Simulation summary

tetragonal La-Mg-Ga compound LaMg₆Ga₂ in No. 123, H interstitial | DFT (r2SCAN) | binding energy of a single interstitial H atom: -0.03 eV | change in cell volume induced by one extra hydrogen atom: 1.8 Å3 | M_tot(host cell + one H atom) − M_tot(host cell): 0.00 μB
Ru2Ge3 in P-4c2, interstitial He | DFT (r2SCAN) | binding energy of a single interstitial He atom: -2.78 eV | change in cell volume induced by one extra helium atom: 6.4 Å3 | M_tot(host cell + one He atom) − M_tot(host cell): 0.00 μB
monoclinic Na₂ZnNb(PO₄)₃ in No. 9, gap: HSE06, wavelength: 589, thickness: 500 | r²SCAN with independent particles and HSE06's gap | polarization anisotropy of the absorption onset: 0.12 eV | abs. coeff. (589 nm): 0.00 per μm | photovoltaic efficiency limit for an absorber thickness of 500 nm: 0.0 % | high-frequency dielectric constant ε_∞ in the independent-particle approximation: 2.99 | Abbe no.: 26.6
triclinic Ca₁₂V₇MoO₃₂ (calcium vanadium molybdenum oxide) in No. 1 | hybrid DFT (HSE06) | calculated energy band gap: 2.1 eV
orthorhombic Sc₂S₃ (scandium sulfide) in No. 70 | hybrid DFT (HSE06) | calculated direct band gap: 2.02 eV [experimental value: band gap 2.8 eV]
Ga2SiTe in I-42d | hybrid DFT (HSE06) | calculated direct band gap: 1.63 eV | bandgap calculated with spin–orbit coupling (SOC): 1.26 eV
tetragonal Ni-Pd-Pt compound Ni₄PdPt₃ in No. 123 | DFT (r2SCAN) | net magnetic moment μ: 0.6 μ_B/atom
InGaSe3 in P61 | r²SCAN+rVV10 | V/N: 27 Å³ per atom
monoclinic Ti₆N₅ (titanium nitride) in No. 12 | DFT (r2SCAN) | theoretical density: 5.25 g/cc | energy relative to competing phases: 27 meV atom⁻¹ | E_coh: 6.56 eV atom⁻¹ | N(E_F): 0.47 per eV per atom
dehydroxylated pyrophyllite (Al₂Si₄O₁₁) in No. 2 | hybrid DFT (HSE06) | calculated direct band gap: 6.12 eV
BiGaSe in Pnma | r²SCAN+rVV10 (remark: with spin-orbit coupling) | energy relative to competing phases: 59 meV atom⁻¹
orthorhombic Sr₃Pd₂O₅ (strontium palladium oxide) in No. 71, (001)-oriented surface | DFT (r2SCAN) | E_vac − E_VBM: 2.9 eV
triclinic Y₂₄Cu₇CrO₄₈ (yttrium copper chromium oxide) in No. 2 | r²SCANh (remark: the magnetic order is undecided) | net magnetic moment μ: 0.0 μ_B/atom
triclinic SrY₇Cr₈Te₈O₄₈ in No. 2 | r²SCAN+U | V/N: 12 Å³ per atom
trigonal Bi₇Ru₁₆TaO₄₈ (bismuth ruthenium tantalum oxide) in No. 162 | DFT (r2SCAN) | V/N: 12 Å³ per atom
L12 TiPt3 in Pm-3m, (111) surface | RPBE (remark: on (111), with the saddle 0.02 eV below the gas) | RPBE energy barrier for dissociative chemisorption of H₂O(g): 0.00 eV
tetragonal Sc-Mg-Ru compound Sc₂Mg₃Ru in No. 123 | r²SCAN+rVV10 | bulk modulus B_0: 61 GPa
tetragonal Sr₂MnZn₂As₂O₂ in No. 139 | DFT (r2SCAN) | net magnetic moment μ: 0.0 μ_B/atom
orthorhombic KCdAsO₄ in No. 62 | hybrid DFT (HSE06) | calculated energy band gap: 3.8 eV
CaSi2B2O8 in Pnma, interstitial Ar | the study of a defect (r²SCAN, against HSE06's band edges) | formation energy of the defect with the Fermi level at mid-gap, under growth conditions that favour it: 3.62 eV | interstitial formation energy at mid-gap (elemental reference): 3.62 eV
monoclinic Ag₂ZnSnTe₃S in No. 8 | hybrid DFT (HSE06) | calculated direct band gap: 0.46 eV | bandgap calculated with spin–orbit coupling (SOC): 0.36 eV
tetragonal SrPd₂Sb₂ (strontium palladium antimonide) in No. 129, (111)-oriented surface | r²SCAN+rVV10 | surface formation energy: 0.9 J/m2
rhombohedral Bi₅Al₃Br₁₂ (bismuth aluminum bromide) in No. 167 | r²SCAN+rVV10 | theoretical density: 5.17 g/cc | energy relative to competing phases: 14 meV atom⁻¹ | E_coh: 2.99 eV atom⁻¹
tetragonal TaNbSe (tantalum niobium selenide) in No. 129 | r²SCAN+D4 | ΔE_f: -0.6 eV atom⁻¹
cubic Zr-Pd compound ZrPd₃ in No. 221, (211)-oriented surface | DFT (r2SCAN) | surface formation energy: 1.9 J/m2
monazite-type NdAsO₄ | DFT (r2SCAN) | bulk modulus B_0: 115 GPa
anti-bixbyite Zn₃N₂ | hybrid DFT (HSE06) | calculated direct band gap: 0.88 eV | theoretical density: 6.44 g/cc | energy relative to competing phases: 67 meV atom⁻¹ [experimental value: density 6.22 g/cm³ (cubic D5_3 type); Zn3N2 (cubic, Ia-3): band gap 1.23 eV (film)]
orthorhombic Bi₂(SeO₃)₃ in No. 62, (011)-oriented surface | DFT (r2SCAN) | surface formation energy: 0.2 J/m2
tetragonal Li-Ag compound LiAg₃ in No. 139 | DFT (r2SCAN) | V/N: 17 Å³ per atom
trigonal BiRu₂O₆ (bismuth ruthenium oxide) in No. 162 | DFT (r2SCAN) | theoretical density: 7.31 g/cc | energy relative to competing phases: 28 meV atom⁻¹ | E_coh: 4.71 eV atom⁻¹
perovskite GdInO₃ | DFT (r2SCAN) | V/N: 13 Å³ per atom [experimental value: GdInO3 (P63cm): volume 14.27 Å³/atom (273 K, diffraction)]
triclinic Au₃(NO₂)₄(NO₃)₁₆As in No. 2 | HSE06+D3 | ΔE_f: -0.2 eV atom⁻¹